When Cs<sub>2</sub>La<sub>2</sub>SSe<sub>3</sub> in P3m1, #156 is calculated with vdW-DF-cx, the volume per atom is 34 Å3/atom.
When HfPt<sub>2</sub>Cu in I4/mmm, #139 is calculated with PBEsol, the lowest q = 0 optical phonon frequency ν<sub>opt</sub> (minus sign if imaginary) is 116.7 cm⁻¹, the basal-plane ρ<sub>e</sub>-ph at 300 K is 12.82 μΩ·cm, the phonon-limited electrical resistivity ρ<sub>c</sub> at 300 K is 5.636 μΩ·cm, the e-ph coupling constant is 0.181 and the electronic MFP λ<sub>e</sub> (T = 300 K) is 15.19 nm.
When BaPdInAl in R3m, #160 is calculated with HSE06, the Debye temperature Θ<sub>D</sub> from the average sound velocity is 207.4 K.
When Cd3ZnS3Se in P3m1 is calculated with r2SCAN (remark: without LO-TO splitting), the ω<sub>max</sub>(Γ) is 322 cm⁻¹.
We ran r2SCAN on KBeSb in P6<sub>3</sub>/mmc, #194 and found that its lowest q = 0 optical phonon frequency ν<sub>opt</sub> (minus sign if imaginary) is 47.53 cm⁻¹.
When anatase TiO2 in I41/amd is calculated with HLE17, the calculated band gap is 2.2 eV. In the lab, TiO2 (I41/amd) shows a band gap of 3.2 eV (anatase, bulk value).
When chalcopyrite cadmium silicon arsenide in I-42d, #122 is calculated with mBEEF, the volume per atom is 24 Å3/atom.
We ran HSE06 on K<sub>2</sub>PdF<sub>3</sub>Br in Amm2, #38 (remark: doubtful: it includes the strain energy of another functional's geometry) and found that its E<sub>f</sub> is -2.1 eV per atom.
When CsRbPb2F6 in Pm is calculated with evGW@r2SCAN, the calculated band gap is 7.5 eV.
When ScPdGe in P-62m, #189 is calculated with MS-PBEl, the density of states N(E) averaged over approximately E<sub>F</sub> ± 0.2 eV is 0.518 states/eV per atom.
We ran PBEsol+D3(BJ) on zinc telluride (+1.6% uniaxial strain parallel to [111]) and found that its volume per atom is 27 Å3/atom. Experimentally, unstrained ZnTe (F-43m) has a volume of 28.22 Å³/atom (diffraction).
When LiOsF<sub>6</sub> in P312, #149 is calculated with GAM, the lowest q = 0 optical phonon frequency ν<sub>opt</sub> (minus sign if imaginary) is 108.3 cm⁻¹.
We ran MACE-MPA-0 (machine-learned potential) on W<sub>4</sub>MoN<sub>5</sub> in P-6m2, #187 and found that its E<sub>f</sub> is -0.3 eV per atom.
When cadmium telluride is calculated with PBEsol, the volume per atom is 34 Å3/atom. As measured, CdTe (F-43m) has a volume of 34.01 Å³/atom (diffraction).
We ran optB88-vdW on Ga3BP4 in R3m and found that its volume per atom is 19 Å3/atom.
When BaSr3Cu4Sb4 in C2/m is calculated with rev-vdW-DF2 (remark: doubtful: it includes the strain energy of another functional's geometry), the E<sub>f</sub> is -0.7 eV per atom.